DFT results

Crystal	Space group	System	Theory	Remark	Result	observed
Mg3Y3PtCoAl	P-6, No. 174	-	PBEsol	doubtful	electronic DOS in a window of about ±0.2 eV centered on the Fermi energy 0.937 states/eV per atom	-
Nb2CrAg	P4/mmm, No. 123	-	PBEsol	without LO-TO splitting	highest optical phonon frequency at Γ 261 cm⁻¹	-
Co4N	Pm-3m, No. 221	at 12 GPa	r2SCAN	-	electronic DOS in a window of about ±0.2 eV centered on the Fermi energy 0.988 states/eV per atom; spin polarization around the Fermi energy -79.69 %; maximum spin magnetic moment on a single atom 2.068 μB	Co4N (Pm-3m): ordered moment = 1.43 μB (film, for Co, 300 K, XMCD)
CaAu2Se2	P-3m1, No. 164	-	r2SCAN	-	D_calc 8.028 g/cm³; mean distance to the closest neighbouring atom 2.673 Å; a-axis lattice constant 4.415 Å; ⟨d_NN⟩ (Au site, 7-fold coordination) 2.969 Å	-